Experimentally, BaS (Fm-3m) has a band gap of 3.78 eV. When rock-salt BaS (Fm-3m, cubic) (cell and ions relaxed in r2SCAN+rVV10) is calculated with r2SCAN0, the theoretical band gap is 4.01 eV. We ran r2SCAN+rVV10 on 1T-FeI<sub>2</sub> and found that its theoretical band gap is 0.68 eV. When RbSc(SeO3)2 (P63mc) is measured, the optical gap is 4.9 eV (298 K, UV-vis diffuse reflectance). We ran r2SCAN0 on RbSc(SeO<sub>3</sub>)<sub>2</sub> (P6<sub>3</sub>mc, hexagonal) (r2SCAN-optimized structure) and found that its theoretical band gap is 7.00 eV. When Mo2S3 (P21/m) is calculated with r2SCAN0, the theoretical band gap is 0.00 eV. When Ga4SnSe7 (Pc) is measured, the band gap is 2.55 eV. When Ga<sub>4</sub>SnSe<sub>7</sub> (Pc, monoclinic) (cell and ions relaxed in r2SCAN+rVV10) is calculated with LC-ωPBE, the theoretical band gap is 7.12 eV. Measurements on ThOTe (P4/nmm) find an optical gap of 1.45 eV (at an unstated temperature, by optical absorption, on a single crystal). When ThOTe (P4/nmm, tetragonal) (r2SCAN-optimized structure) is calculated with CAM-B3LYP (remark: it relaxed far from the starting structure), the theoretical band gap is 4.07 eV. We ran rev-vdW-DF2 on LiNO3 (lithium nitrate) (R-3c) and found that its theoretical band gap is 3.06 eV. When KLuW<sub>2</sub>O<sub>8</sub> (C2/c, monoclinic) is calculated with B3LYP, the theoretical band gap is 5.33 eV. As measured, EuS (Fm-3m) has a band gap of 1.65 eV (rocksalt, 298 K). We ran B3LYP on rock-salt EuS (Fm-3m, cubic) and found that its theoretical band gap is 1.29 eV. Measurements on K3Ta2AsS11 (Cc) find an optical gap of 2.21 eV (powder, electronic absorption spectroscopy). We ran optB86b-vdW on K3Ta2AsS11 (Cc) and found that its theoretical band gap is 1.77 eV. When lacunar spinel AlV<sub>4</sub>S<sub>8</sub> (F-43m, cubic) is calculated with LAK, the theoretical band gap is 0.27 eV. We ran r2SCANh on CuCd(SeO<sub>3</sub>)<sub>2</sub> (P2<sub>1</sub>/c, monoclinic) and found that its theoretical band gap is 3.25 eV. As measured, GaNb4S8 (F-43m) has a band gap of 0.13 eV (cubic lacunar spinel, single crystal, 300 K, infrared reflectivity). When GaNb<sub>4</sub>S<sub>8</sub> (F-43m, cubic) is calculated with r2SCAN0, the theoretical band gap is 1.08 eV. Experiment gives Mn15Si26 (I-42d) a band gap of 0.7 eV (single crystal, thermal gap, extrapolated to 0 K, corrected for MnSi precipitates, resistivity vs temperature). When Mn<sub>15</sub>Si<sub>26</sub> (I-42d, tetragonal) is calculated with DFT-PBE, the theoretical band gap is 0.00 eV. Experiment gives AgIO3 (Pca21) a band gap of 3.4 eV (approximate value). We ran HSEsol on AgIO<sub>3</sub> (Pca2<sub>1</sub>, orthorhombic) and found that its theoretical band gap is 3.90 eV. We ran PBE0 on tetragonal CsAuCl3 perovskite (I4/mmm) (on the r2SCAN+rVV10 structure) and found that its theoretical band gap is 1.55 eV.